Simulation summary

rhombohedral Sc2CN (space group No. 166) by LDA -> bulk modulus 196 GPa
trigonal GaB5N3P3 (space group No. 156), at 1.5 GPa by r2SCAN+rVV10 -> average DOS within approximately ±0.4 eV of the Fermi level 0.092 states/eV per atom
α-quartz silicon dioxide by HSE06 -> theoretical energy gap 7.67 eV; vs lab value: band gap = 9.0 eV (quartz, approximate)
trigonal ordered PbS0.25Se0.5Te0.25 (space group No. 156) by PET-OMAD-S (machine-learned potential) (remark: without LO-TO splitting) -> maximum zone-center phonon frequency (no LO-TO splitting) 204 1/cm
tetragonal ScSi2NbO8 (space group No. 119), (001) in-plane biaxial strain of +1.2% by RPBE (remark: doubtful) -> me* 2.15 m_0
monoclinic ordered YTa0.5Nb0.5O4 (space group No. 3) by PBE -> lattice parameter along the a axis 5.143 Å, length of lattice vector b 5.505 Å, c 5.335 Å, crystal density 6.412 g/cm^3, average nearest-neighbor distance 1.985 Å, conventional unit cell angle β 96.34 degrees
cubic K2LuAgI6 (space group No. 225) by PET-OMAD-S+D3(BJ) (machine-learned potential) -> average volume per atom 38.4 Å³ per atom
trigonal KBa2V3O9 (space group No. 164) by PBE+U -> largest local magnetic moment (spin contribution) 0.940 Bohr magnetons
Fe2Pd3Ag3 (space group P4mm) by PBE -> near-EF spin polarization -72.03 %, largest local magnetic moment (spin contribution) 3.211 Bohr magnetons
orthorhombic ordered CdS0.25Te0.5Se0.25 (space group No. 25) by RPBE -> theoretical minimum vertical band gap 0.536 eV
cubic Cs2LiBiBr6 (space group No. 225), uniaxial strain ε = +0.5% along [111] by PBEsol -> average volume per atom 33.8 Å³ per atom
orthorhombic W2ReO9 (space group No. 65), uniaxial strain ε = +1.5% along [100] by PBE -> mean transverse normal strain -0.512 %
cubic NbMoCo4 (space group No. 216), (001) in-plane biaxial strain of -1.2% by PBEsol -> average volume per atom 11.7 Å³ per atom
trigonal CaMg2Sb2 (space group No. 164), uniaxial strain ε = +1.2% along [1-100] by GLLB-SC -> harmonic average of the effective mass of holes over crystal directions 0.262 m_0
monoclinic BiGaO3 (space group No. 12) by PBEsol -> harmonic average of the effective mass of holes over crystal directions 1.845 m_0
orthorhombic Pb2ZrSnO6 (space group No. 25) by PET-OMAD-S+D3(BJ) (machine-learned potential) -> average volume per atom 13.8 Å³ per atom
monoclinic Ni3Sn3Sb (space group No. 8), (100) in-plane biaxial strain of +0.5% by PBE -> average DOS within approximately ±0.2 eV of the Fermi level 0.459 states/eV per atom, strain energy 0.416 meV per atom, average in-plane normal stress (+ tensile, − compressive) 0.763 GPa
CaHF (space group F-43m) by TPSS -> harmonic average of the effective mass of holes over crystal directions 2.234 m_0
orthorhombic ordered Ge0.25Sn0.75C (space group No. 25) by PET-OMAD-S (machine-learned potential) (remark: doubtful: it includes the strain energy of another functional's geometry) -> heat of formation 0.72 eV/atom
TiNiGeSi (space group Pm), +2% uniaxial strain along [100] by PBEsol -> lattice parameter along the a axis 6.063 Å, length of lattice vector b 2.872 Å, c 6.446 Å, crystal density 6.136 g/cm^3, average nearest-neighbor distance 2.427 Å, minimum first-shell distance around Si 2.347 Å
rhombohedral sodium bismuth sulfide (space group No. 166), (0001) in-plane biaxial strain of +1.6% by HSE06@PBE -> theoretical energy gap 1.99 eV; vs lab value: NaBiS2 (alloy, Fm-3m): band gap = 1.4 eV (nanostructure, optical absorption)
rhombohedral ordered In0.5Ga1.5O3 (space group No. 146) by PBEsol -> average volume per atom 10.4 Å³ per atom
zirconium ditelluride, 2D form by PBEsol -> work function φ 4.92 eV
cubic KYSn2O6 (space group No. 225) by PBEsol (remark: doubtful) -> harmonic average of the effective mass of holes over crystal directions 0.989 m_0
tetragonal neodymium cuprate (space group No. 139), (001) in-plane biaxial strain of +0.75% by HSE06 -> largest local magnetic moment (spin contribution) 2.802 Bohr magnetons; vs lab value: unstrained Nd2CuO4 (I4/mmm): ordered moment = 1.3 μB (for Nd, 0.4 K, neutron diffraction)
orthorhombic CrW2NbC4 (space group No. 25) by PBEsol -> average DOS within approximately ±0.2 eV of the Fermi level 0.369 states/eV per atom
hexagonal HfNbB4 (space group No. 191) by PBEsol -> theoretical energy gap 0.00 eV
hexagonal Pd3Ni3GeSi2 (space group No. 174), (0001) in-plane biaxial strain of +0.8% by r²SCAN -> average DOS within approximately ±0.2 eV of the Fermi level 0.230 states/eV per atom
ZrVMn (space group Imma) by PBE -> longest Mn–neighbour distance in the first coordination sphere 2.531 Å
orthorhombic cesium copper tribromide (space group No. 20) by PET-OMAD-S (machine-learned potential) -> average volume per atom 29.4 Å³ per atom; vs lab value: volume = 30.98 Å³/atom (diffraction)
tetragonal strontium diazenide (space group No. 139) by PBEsol -> lowest zone-center optical phonon frequency (negative if imaginary) 245.8 1/cm
tetragonal zirconium dihydride by BLYP -> theoretical energy gap 0.00 eV